We ran r²SCAN on Ca2PbSi3O9 (P-1) and found that its electronic contribution to the dielectric constant from r2SCAN is 3.14. We ran r²SCAN on SiSe (Cmc21) and found that its electronic contribution to the dielectric constant from r2SCAN is 7.29. We ran r²SCAN on ScAsO4 (I41/a) and found that its electronic contribution to the dielectric constant from r2SCAN is 4.24. When lambda-LaBO3 is calculated with r²SCAN, the electronic contribution to the dielectric constant from r2SCAN is 3.59. We ran r²SCAN on Sn(SeO4)2 (C2/c) and found that its electronic contribution to the dielectric constant from r2SCAN is 2.97. We ran r²SCAN on NbSbO5 (C2/c) and found that its electronic contribution to the dielectric constant from r2SCAN is 4.84. When thallium lutetium sulfide (TlLuS2) (R-3m) is calculated with r²SCAN, the electronic contribution to the dielectric constant from r2SCAN is 6.84. We ran r²SCAN on SrCaAl2Si2N6 (P1) and found that its electronic contribution to the dielectric constant from r2SCAN is 4.48. We ran r²SCAN on zinc zirconium chloride (ZnZrCl6) (P-31c) and found that its electronic contribution to the dielectric constant from r2SCAN is 3.44. When RbCO2N5 (Cc) is calculated with r²SCAN, the electronic contribution to the dielectric constant from r2SCAN is 2.51. We ran r²SCAN on BaZr(BO3)2 (R-3c) and found that its electronic contribution to the dielectric constant from r2SCAN is 3.28. When Tl2BeGeTe4 (I-42m) is calculated with r²SCAN, the electronic contribution to the dielectric constant from r2SCAN is 12.20. Experiment gives SrO (Fm-3m) an electronic permittivity of 3.5. When rock-salt SrO (Fm-3m) is calculated with r²SCAN, the electronic contribution to the dielectric constant from r2SCAN is 3.52. When strontium neodymium aluminum oxide (SrNdAlO4) (I4mm) is calculated with r²SCAN, the electronic contribution to the dielectric constant from r2SCAN is 3.96. We ran r²SCAN on mercury zinc selenide (HgZn2Se3) (Cc) and found that its electronic contribution to the dielectric constant from r2SCAN is 7.80. We ran r²SCAN on Ca4Te3Se (P-4m2) and found that its electronic contribution to the dielectric constant from r2SCAN is 4.81.